Calculated properties

As measured, CuAlTe2 (I-42d) has a band gap of 2.06 eV (chalcopyrite, 300 K). With HSE06, we obtain for chalcopyrite copper aluminium ditelluride a calculated lowest direct bandgap of 2.27 eV.
Calculations on CaCr3(P2O7)2 [P21/c] with r2SCAN+U yield a calculated lowest direct bandgap of 1.69 eV.
With r2SCAN+U+rVV10, we obtain for triclinic Mn3O12Se4 [P-1] a calculated lowest direct bandgap of 0.80 eV.
With HSE06, we obtain for monoclinic MgO6Sr2Te [C2/m] a calculated lowest direct bandgap of 4.64 eV.
As measured, Ga2GeN4Zn (alloy, P63mc) has a band gap of 3.02 eV. With HSE06, we obtain for tetragonal Ga2GeN4Zn [I-42m] a calculated lowest direct bandgap of 2.99 eV and a calculated fundamental gap including spin–orbit effects of 2.99 eV.
Calculations on orthorhombic AsGeSe [Pnna] with HSE06 yield a calculated lowest direct bandgap of 2.38 eV.
Experimentally, Cu2HgGeTe4 (I-42m) has a density of 6.783 g/cm³ (stannite, 300 K, X-ray). With HSE06, we obtain for stannite Cu2HgGeTe4 [I-42m] a calculated lowest direct bandgap of 0.42 eV, a calculated fundamental gap including spin–orbit effects of 0.18 eV, a crystal density of 6.56 g/cm3 and an energy relative to the most stable decomposition products of -13 meV atom⁻¹.
With HSE06, we obtain for huntite-type praseodymium aluminium borate (remark: 4f levels left out) a calculated lowest direct bandgap of 7.17 eV.
In experiments on ThOSe (P4/nmm), the band gap is 1.65 eV (single crystal, single-crystal optical absorption). Calculations on tetragonal thorium oxide selenide (ThOSe) [P4/nmm] with HSE06 yield a calculated lowest direct bandgap of 1.57 eV.
Calculations on monoclinic B2O5SrZn [C2] with HSE06 yield a calculated lowest direct bandgap of 6.06 eV and a calculated fundamental gap including spin–orbit effects of 5.53 eV.
With HSE06+D3, we obtain for tetragonal Al2GeTe [I-42d] a calculated lowest direct bandgap of 1.56 eV, a crystal density of 4.10 g/cm3 and an energy relative to the most stable decomposition products of 25 meV atom⁻¹.
With HSE06, we obtain for triclinic CaGeO5Zr [P-1] a calculated lowest direct bandgap of 5.69 eV, a calculated fundamental gap including spin–orbit effects of 5.69 eV, a crystal density of 4.42 g/cm3 and an energy relative to the most stable decomposition products of 5 meV atom⁻¹.